Simulation summary

crystal  space group  case  functional  remark  calculated band gap [eV]  measured
rhombohedral ordered InSe0.5S0.5  R3m  two-dimensional (2D) nanosheet, 2 ML  HSE06  -  2.1  -
α-cristobalite SiO2 (001)  P4_12_12  slab thickness = 5.1 Å  LDA  -  3.4  bulk SiO2 (amorphous, fused silica): band gap 9.0 eV (298 K)
fcc Ti (001)  -  slab thickness = 12.3 Å  rSCAN  -  0.0  bulk Ti (P63/mmc): band gap 0 eV (a metal, no gap)
monoclinic Hf3S4Se2  C2/m  -  HSE06@PBE  -  1.4  -
dhcp K (10-10)  -  slab thickness = 8.2 Å  PBEsol  -  0.0  bulk K (bcc, Im-3m): band gap 0 eV (a metal, no gap)
brizziite (NaSbO3)  -  -  HSE06+D3(BJ)-ATM  -  4.5  band gap 3.6 eV (ilmenite)
orthorhombic TaMoSe4  Pmmn  two-dimensional (2D) nanosheet, 3 ML  LDA  -  0.0  -
PbSn4Se5  I4/mmm  (100) surface, 4.3 Å film  PBE  -  1.2  -
monoclinic ordered Si0.5Ge0.5 (001)  C2/m  film thickness: 6.7 Å, termination: H  HSE06@PBE  -  2.2  Si0.5Ge0.5 (alloy, amorphous): optical gap 1.45 eV (film, hydrogenated a-Si,Ge:H, about 50 at.% Ge, glow discharge, Tauc plot)
tetragonal ordered Hf0.5Ti0.5O2  I-4m2  -  HSE06  -  3.7  Hf0.5Ti0.5O2 (orthorhombic, Pbcn): optical gap 3.42 eV (film, annealed, indirect allowed transition, XPS Hf:Ti 0.38:0.62, optical absorption)
tetragonal ordered In0.5Ga0.5N  P4/mmm  -  PBEsol  -  0.0  In0.5Ga0.5N (alloy, wurtzite, P63mc): band gap 1.75 eV (film, 295 K, optical absorption)
tetragonal Y2Sc3N5  I4/mmm  -  PBEsol  -  0.0  -
orthorhombic Si2C (100)  Imm2  slab thickness = 6.5 Å  PBE  -  0.3  -
monoclinic CdMnCl4  P2/m  -  HSE06  -  4.3  -
CdIn4As4S  R3m  -  HSE06  -  0.3  -
Ni3S2  -  (10-11) film, about 12 Å thick  r2SCAN+rVV10  -  0.0  -
rhombohedral ordered Ga0.8Al0.2Sb  R3m  -  PBE  -  0.2  Ga0.8Al0.2Sb (alloy, F-43m): band gap 0.94 eV (300 K, cast ingot, p-type 8.6e17 to 2.8e18 cm-3, optical)
rutile SnO2  P4_2/mnm  -  PBE0@PBE  -  3.5  band gap 3.5 eV (rutile)
monoclinic ordered Hf0.5Ti0.5S2  P2/m  -  PBE+D3(BJ)  doubtful: the gap is so narrow that the bands may be crossed or inverted  0.1  -
CoWP  Pnma  (001) surface, 13.5 Å film  r2SCAN+SOC  -  0.0  -
ordered AlSe0.5S0.5  -  two-dimensional (2D) nanosheet  HSE06  -  2.8  -
monoclinic InGa2AlAs2N2  Cm  -  HSE06  -  0.0  -
monoclinic FeCo4 (001)  C2/m  slab thickness = 5.3 Å  PBE  -  0.0  -
hexagonal HfFe6Ge6 (10-11)  P6/mmm  slab thickness = 3.8 Å  PBEsol  not the ground state  0.0  -